Calculations on LiSbSe2 (R-3m, no. 166) with WC yield a mean electron effective mass of 0.16 electron masses.
With DFT (PBEsol), we obtain for CuCoNi2 (P-6m2, no. 187) a net magnetic moment of 0.69 μB per atom.
Calculations on ScPb2TaO6 (P4/mmm) with HSE06 hybrid DFT yield a computed smallest direct gap of 3.119 eV.
With r2SCAN meta-GGA, we obtain for ordered GaP0.5As0.5 (P3m1, no. 156) (+4.5% biaxial strain parallel to (0001)) a computed band gap of 0.66 eV. In the lab, unstrained GaP0.5As0.5 (alloy, F-43m) shows a band gap of 2.0 eV (300 K).
With DFT (PBE), we obtain for a freestanding sheet of TaMoSe4 (uniaxially strained in-plane by +3%, normal to a shortest lattice vector) a lattice constant a of 3.383 Å, a lattice constant b of 6.085 Å, a mean distance to the nearest neighbour of 2.576 Å, a height between the outermost atoms of 3.327 Å, a shortest distance from Se to its first shell of neighbours of 2.562 Å and a longest distance from Se to its first shell of neighbours of 2.625 Å.
With DFT (PBEsol), we obtain for La2Cu2I (P-6m2, no. 187) a density of 6.766 g/cm³, a mean distance to the nearest neighbour of 2.874 Å, a lattice constant a of 4.197 Å, a lattice constant c of 8.555 Å and a mean distance from the Cu site to its 3 nearest neighbours of 2.423 Å.
Calculations on Ga2ScInO6 (R3, no. 146) (-1% biaxial strain parallel to (0001)) with DFT (PBEsol) yield a volume of 10.8 Å³ per atom.
Calculations on LiCuO2 (C2/m, no. 12) (P = 10 GPa) with optB88-vdW (remark: without LO-TO splitting) yield a highest zone-center phonon frequency of 629 cm⁻¹.
Calculations on K4SnO4 (P-1, no. 2) (-1% biaxial strain parallel to (001)) with MACE-MPA-0 (machine-learned potential) yield an energy relative to the unstrained cell of 0.685 meV/atom and a mean in-plane stress, positive in tension of -0.521 GPa.
Calculations on NaLiB2O4 (I-4, no. 82) (P = 1.5 GPa) with DFT (PBE) yield a volume of 8.0 Å³ per atom.
With PET-OMat-S (machine-learned potential), we obtain for TiPtNi2Si4 (Pm, no. 6) (+0.75% uniaxial strain parallel to [001]) (remark: doubtful: it relaxed to a cell whose proportions differ from the given one's by over 8%) a volume of 13.9 Å³ per atom.
With PET-OMAD-S (machine-learned potential), we obtain for HfNbSi2O8 (P2) (-3.6% uniaxial strain along [100]) a volume of 10.5 Å³ per atom.
Calculations on niggliite (PtSn) (+2% axial strain along [1-100] at fixed cross-section) with DFT (PBEsol) yield a mean distance to the nearest neighbour of 2.741 Å, a shortest distance from Sn to its first shell of neighbours of 2.762 Å and a longest distance from Sn to its first shell of neighbours of 2.766 Å.
With DFT (PBEsol), we obtain for KScZr2O6 (Amm2, no. 38) a hole mass (harmonic mean over directions) of 1.780 m_e.
With revTPSS, we obtain for KCuNbN2 (P-4m2) a density of states within about 0.2 eV of the Fermi level of 0.524 states/eV per atom.
Calculations on CdZn5S5Se (P3m1) with DFT (PBE) yield a mean electron effective mass of 0.15 electron masses.
Calculations on ordered In0.5Al1.5O3 (Cm, no. 8) (+2.4% biaxial strain parallel to (010)) with MACE-MPA-0 (machine-learned potential) yield an energy relative to the unstrained cell of 12.61 meV/atom and a mean in-plane stress, positive in tension of 7.507 GPa.
With DFT-LDA, we obtain for SrC2-II a mean electron effective mass of 0.49 electron masses.
With r2SCAN meta-GGA, we obtain for LaAu2 (P6/mmm, no. 191) a volume of 24.3 Å³ per atom.
Calculations on Ag2Co3 (R-3m, no. 166) with EAM (force field) yield a lowest optical phonon at the zone centre (negative if imaginary) of 57.25 cm⁻¹.
With rVV10, we obtain for WZrS2Te2 (P3m1, no. 156) a computed band gap of 0.00 eV.
Calculations on Ni (Fm-3m) with DFT (PBEsol) yield a density of states within about 0.2 eV of the Fermi level of 1.663 states/eV per atom, a mean Fermi velocity of 2.838 10⁵ m/s, a spin polarisation near the Fermi level of -79.33 %, a shear modulus (Hill average) of 106.6 GPa, a Young's modulus (Hill average) of 276.5 GPa and an elastic constant C11 of 315.9 GPa. As measured, it has a shear modulus of 76 GPa (electroformed), a Young's modulus of 207 GPa (fcc, average) and a C11 of 250 GPa (single crystal, 298 K, demagnetised).
Calculations on TiMoN2 (Cc) with DFT (PBEsol) yield a lattice constant a of 5.650 Å, a lattice constant b of 9.859 Å, a lattice constant c of 5.532 Å, a density of 7.409 g/cm³, a mean distance to the nearest neighbour of 2.128 Å and a β of the conventional cell of 90.17 °.
With DFT-LDA, we obtain for tetragonal SrTiO3 (+2% axial strain along [001] at fixed cross-section) an energy relative to the unstrained cell of 5.108 meV/atom and a uniaxial stress, positive in tension of 6.854 GPa.
Calculations on YSc2InN4 (Pmm2, no. 25) (+2% biaxial strain parallel to (001)) with DFT (PBEsol) yield a computed smallest direct gap of 0.635 eV.
Calculations on Zn2HfSnO6 (R3, no. 146) (+2% equibiaxial strain in (0001), other strain components zero) with HSE06@PBE (remark: doubtful: the cells may differ in a second way, such as a distortion that only some of them made, so their differences needn't come from the stated change) yield a computed smallest direct gap of 4.403 eV.
With DFT-LDA, we obtain for ordered InTe0.5S0.5 (R-3m, no. 166) a density of states within about 0.2 eV of the Fermi level of 0.467 states/eV per atom and a mean Fermi velocity of 7.616 10⁵ m/s.
With DFT (PBE), we obtain for a freestanding sheet of ordered WS0.5Se1.5 (uniaxial strain of +3% in the sheet plane, transverse to the shortest primitive vector, no Poisson relaxation) a mean electron effective mass of 0.32 electron masses.
Calculations on YNbO4 (P2/c, no. 13) (+2% biaxial strain parallel to (010)) with GW (G₀W₀@PBE) yield a computed band gap of 5.03 eV. In the lab, unstrained YNbO4 (C2/c) shows an optical gap of 4.3 eV (luminescence excitation spectrum).
Calculations on lonsdaleite (C) with r2SCAN+rVV10 yield a volume of 5.7 Å³ per atom. Experimentally, it has a volume of 5.66 Å³/atom (diffraction).
With GFN1-xTB (tight binding), we obtain for GeSi5 (Imm2, no. 44) a computed band gap of 0.43 eV.
Calculations on BaSrTi2O6 (Pm, no. 6) (-1.5% uniaxial strain parallel to [100]) with revTPSS yield a mean electron effective mass of 0.69 electron masses.